In2Al4N3P3 [Cm] | HSE06 | average distance between In and its 2 nearest neighbours: 2.203 Å
tetragonal Ag1 Al5 Pd4 [P4/mmm, no. 123] | PBEsol | lowest ω_opt(Γ) (< 0 if imaginary): 61.53 cm-1 | basal-plane ρe-ph at 300 K: 8.720 uOhm cm | phonon-limited resistivity along the c axis at 300 K: 10.79 uOhm cm | λep: 0.420 | electronic mean free path ℓ at 300 K: 13.22 nm
rhombohedral Ba2 Cl1 Cu1 O2 [R-3m, no. 166] | PBEsol | average volume per atom: 24 Å3/atom; vs experimental value: volume 24.99 Å³/atom (diffraction)
LaPtSi [I41md], -0.5% biaxial strain in the (001) plane | PBEsol (remark: without LO-TO splitting) | highest phonon wavenumber at q = 0 (without LO–TO splitting): 341 cm-1